compound & space group & case & expt. & method & remark & result \\
\hline
B2 NiAl(110) slab & - & 6.1-Å-thick slab & work function = 4.81 eV (CsCl structure (B2), (110) face, photoemission low-energy cutoff) & GGA-PBE & - & work function 4.7 eV \\
Ge$_2$SiC & P3m1, #156 & - & - & GFN1-xTB (tight binding) & - & density of states within about 0.4 eV of the Fermi level 0.147 states/eV per atom \\
ScAlO3 & R-3 & - & ScAlO3 (perovskite, Pnma): density = 4.28 g/cm³ & r²SCAN & - & lattice constant a 5.035 Å; lattice constant c 13.76 Å; density 3.956 g/cm³; mean distance to the nearest neighbour 1.919 Å; shortest distance between two atoms 1.890 Å \\
Co$_2$Ni$_2$GeSi$_3$ & Pm, #6 & - & - & GGA-PBE & - & density of states within about 0.4 eV of the Fermi level 0.358 states/eV per atom \\
HfZrO4 & Pc & neutral O vacancy (site 1 of 4), 24-atom cell & - & GGA-PBEsol & - & calculated widest gap near the Fermi level 2.152 eV; calculated gap between filled and empty levels 1.107 eV \\
chalcopyrite CdSnAs$_2$(110) slab & I$\bar{4}$2d, #122 & 4.3-Å-thick slab & - & r²SCAN & - & mean distance to the nearest neighbour 2.559 Å; distance between the film's outermost nuclei 3.126 Å; shortest distance between two atoms 2.539 Å \\
alpha-Ge(111) slab & - & H-passivated thin film, t = 13.3 Å & - & r²SCAN & - & electron affinity 4.1 eV \\
L12 PtAu$_3$ & - & $\mathrm{Ni_{Pt}}$, site fraction 1/8 & - & SCAN & doubtful: it includes the strain energy of another functional's geometry & substitution energy 0.2 eV \\
spinel ZnGa$_2$O$_4$ & - & - & - & GGA-PBEsol & - & calculated widest gap near the Fermi level 2.470 eV; calculated gap between filled and empty levels 2.470 eV \\
ScCuSi & P31m, #157 & $\mathrm{Cu_{Si}}^{×}$ (next to 3 Cu and 6 Sc), 27-atom supercell, referenced to the pure elements & - & DFT-LDA & doubtful: it includes the strain energy of another functional's geometry & formation energy 2.0 eV \\
B2 ScRu & Pm-3m & Zr substituting for Sc, 6.25% Zr & - & r²SCAN & - & lattice constant a 3.197 Å; mean distance from the doped site to its 8 nearest neighbours 2.754 Å; change in volume per atom 0.335 % \\
ordered Ga$_{0.4}$Al$_{0.6}$P(010) slab & Cm, #8 & 3.9-Å-thick slab & - & HSE06@PBE & - & ionization potential 6.4 eV \\
InGaSSe & R3m, #160 & $\mathrm{Cd_{In}}$, site fraction 1/7 & - & PET-OMat-S+D3(BJ) (machine-learned potential) & - & substitution energy 0.7 eV \\
GeSi2N4 & Pm & neutral Ge-on-Si antisite (site 2 of 4), 28-atom cell, from the pure elements & - & PET-OMat-S (machine-learned potential) & - & formation energy 2.3 eV \\
Mg$_4$CdHgZn$_2$S$_8$ & Cm, #8 & - & - & DFT-LDA & - & calculated band gap 1.4 eV \\
MoAlB MAB phase & Cmcm & (001) surface, 10.8 Å film & - & GGA-PBEsol & - & surface energy 3.1 J/m2 \\
Cd$_3$HgZnTe$_5$(11$\bar{2}$0) slab & R3m, #160 & 6.9-Å-thick slab & - & GGA-PBE & - & electron affinity 3.9 eV \\
Ta$_2$NbN$_3$ & P$\bar{6}$2m, #189 & - & - & GGA-PBEsol & - & formation energy -1.4 eV/atom \\
α-Ta & - & - & a = 3.3 Å (bcc, bulk), density = 16600 kg/m³ (at STP) & GGA-PBEsol & - & lattice constant a 3.285 Å; density 16.95 g/cm³; mean distance to the nearest neighbour 2.845 Å; mean distance from Ta to its 8 nearest neighbours 2.845 Å \\
Be$_2$Cd$_4$ZnHgSe$_8$ & Cm, #8 & - & - & GGA-PBE & - & mean distance from Zn to its 4 nearest neighbours 2.553 Å; mean distance from Hg to its 4 nearest neighbours 2.710 Å \\
BiSb3Se2Te4 & Cm & sheet, 2 layers & - & DFT-LDA & - & electron affinity 4.7 eV \\
InGaSe2 & P-3m1 & sheet, 1 layer & - & DFT-LDA & doubtful & ionization potential 6.3 eV \\
β-Ge3N4 & P63/m & (0001) surface, 4.7 Å film & - & GGA-PBE & - & ionization potential 6.1 eV \\
MnFeNi & P3m1, #156 & - & - & GGA-PBE & - & density of states within about 0.2 eV of the Fermi level 1.268 states/eV per atom; mean Fermi velocity 2.816 10⁵ m/s \\
B3Sb2As & Imm2 & (100) surface, 7.2 Å film & - & r²SCAN & - & mean distance to the nearest neighbour 2.107 Å; distance between the film's outermost nuclei 5.889 Å; shortest distance between two atoms 2.023 Å \\
LiAgTaNbTe$_6$ & Cm, #8 & - & - & r²SCAN+SOC & doubtful: it includes the strain energy of another functional's geometry & energy of mixing from LiAgTa2Te6 and LiAgNb2Te6 in the C2/m structure -0.450 meV/atom \\
CaAu$_2$Cd & - & slab cut parallel to the (110) plane, about 7 Å thick, with magnesium in place of the outermost calcium & - & optB86b-vdW & doubtful & work function 4.4 eV \\
Lu$_4$S$_5$O & C2, #5 & - & - & MACE-MPA-0+D3(BJ) (machine-learned potential) & - & formation energy -2.4 eV/atom \\
Ba$_2$Mg$_4$PbSb$_3$ & P$\bar{4}$m2, #115 & - & - & PET-OMat-S (machine-learned potential) & - & shear modulus (Hill average) 11.69 GPa; Young's modulus (Hill average) 31.52 GPa; highest zone-centre vibration of the computed cell 232.2 cm⁻¹; Poisson's ratio (Hill average) 0.348; longitudinal speed of sound in a polycrystal 3.153 km/s; transverse speed of sound in a polycrystal 1.520 km/s \\
ordered ZnS$_{0.75}$Se$_{0.25}$(11$\bar{2}$0) slab & P3m1, #156 & 9.5-Å-thick slab & - & HSE06@PBE & - & calculated smallest direct gap 3.561 eV \\
SnGeSi & C2/m & - & - & GGA-PBE & - & calculated band gap 0.0 eV \\
Pd$_3$Ni$_3$Ge$_2$Si & Pm, #6 & - & - & RPBE & - & formation energy -0.4 eV/atom \\